Calculated properties

Within LDA, YHfPt4Ga2 [P-6m2] is found to have a computed band-gap energy of 0.0 eV. Within HSE06, ottemannite (Sn2S3) [Pnma] (+1.5% uniaxial strain along [010], other dimensions held) is found to have a computed band-gap energy of 1.6 eV. In experiments on unstrained Sn2S3 (Pnma), the band gap is 1.1 eV. Within HISS, BaCd2 [Fd-3m, No. 227] is found to have a computed band-gap energy of 0.0 eV. chalcopyrite MgSiP2 [I-42d] was studied in DD-RSH-CAM, where its computed band-gap energy equals 2.1 eV. As measured, MgSiP2 (I-42d) has a band gap of 2.2 eV.